DFT (PBEsol) gives InGaAlAs3 (space group Cm) (remark: without LO-TO splitting) a highest optical phonon frequency at Γ of 347 1/cm.
PET-OMat-S (machine-learned potential) predicts that intermetallic NiPt3Al6 (space group P3m1) has a single-crystal elastic constant C44 of 78.13 GPa.
r2SCAN+rVV10 gives lead beryllium sulfide (PbBeS2) (space group I4/mcm) a heat of formation of -0.77 eV atom⁻¹.
SevenNet-l3i5 (machine-learned potential) gives Mg2GeSiN4 (space group Pc) a V/N of 11.5 Å^3/atom.
SevenNet-0 (machine-learned potential) gives indium niobium oxide (InNbO4) (space group Cmc21) a V/N of 13.8 Å^3/atom. Experiment gives InNbO4 (P2/c) a volume of 11.96 Å³/atom (diffraction).
DFT (PBEsol) gives CaTi2PAs (space group P3m1) (at 4 GPa) a calculated VBM–CBM gap of 0.00 eV.
DFT (PBE) gives Li8HfO6 (space group R-3) (remark: doubtful) a m_e* of 1.53 m0.
WC predicts that rhombohedral Al4C3 (+3.6% biaxial strain in the (11-20) plane) has a calculated VBM–CBM gap of 0.95 eV. Experiment gives unstrained Al4C3 (R-3m) a band gap of 2.0 eV (approximate value).
DFT (r2SCAN) predicts that strontium titanium ruthenium oxide (Sr2TiRuO6) (space group P4/mmm) (at 4 GPa) (remark: doubtful) has a total magnetic moment per atom of 0.20 μB/atom.
DFT (PBE) predicts that BaSrHfZrO6 (space group P4/nmm) (remark: doubtful: it includes the strain energy of another functional's geometry) has a heat of formation of -3.32 eV atom⁻¹.
PBE+D3(BJ) predicts that Hf2ZrSSe5 (space group P3m1) (-0.8% biaxial strain in the (0001) plane) has a V/N of 23.6 Å^3/atom.
DFT (PBEsol) predicts that chromium manganese oxide (CrMnO4) (space group P21/m) (-1.6% uniaxial strain along [001]) has a maximum distance from O to its first-shell neighbors of 1.920 Å and an average strain perpendicular to the loading direction of 0.687 %.
DFT (PBE) predicts that HfTiVCo9 (space group R3m) has a total magnetic moment per atom of 0.62 μB/atom.
DFT (PBE) predicts that indium gallium antimonide (In2GaSb3) (space group Pm) (+3% uniaxial strain along [001]) has a maximum distance from In to its first-shell neighbors of 2.925 Å and an average strain perpendicular to the loading direction of -0.581 %.
DFT (PBEsol) predicts that MnFePtPd (space group Cmmm) (+1% biaxial strain in the (001) plane) has a lattice parameter a of 7.726 Å, a lattice parameter b of 10.68 Å, a lattice constant c of 2.709 Å, a volumetric mass density of 12.25 g/cm3, a mean distance to the closest neighbouring atom of 2.622 Å and a minimum distance from Mn to its nearest neighbors of 2.666 Å.
HSE03 predicts that a sheet of Bi3SbSe6 has a calculated VBM–CBM gap of 1.11 eV.
DFT (PBE) gives Ge5Si (space group P3m1) (+2.25% biaxial strain in the (11-20) plane, other dimensions held) (remark: without LO-TO splitting) a highest optical phonon frequency at Γ of 361 1/cm.
DFT (PBE) predicts that magnesium silver nitride (MgAgN) (space group Pnma) (-1.6% uniaxial strain along [100]) has a N(E) within ~0.4 eV of E_F of 0.156 states/eV per atom.
PBE+D3(BJ) predicts that WMo3S8 (space group Cm) (+0.5% uniaxial strain along [001]) has a maximum distance from S to its first-shell neighbors of 2.412 Å and an average strain perpendicular to the loading direction of -0.108 %.
PET-OMat-S (machine-learned potential) gives t-ZrO2 (+1% uniaxial strain along [110], other dimensions held) a lowest ω_opt(Γ) (< 0 if imaginary) of 79.33 1/cm.
RPBE gives lithium lanthanum titanium oxide (LiLaTi2O6) (space group I-42m) (at 1.5 GPa) (remark: doubtful) a m_e* of 0.75 m0.
PBEsol+D3(BJ) predicts that alpha-CdSO4 has a calculated minimum direct band gap of 3.131 eV.
PET-MAD-S 1.6+D3(BJ) (machine-learned potential) gives Ga3Al2As2Sb3 (space group Imm2) an incompressibility of 58 GPa.
DFT (PBEsol) gives LiAlBiNbO6 (space group Pm) a heat of formation of -2.40 eV atom⁻¹.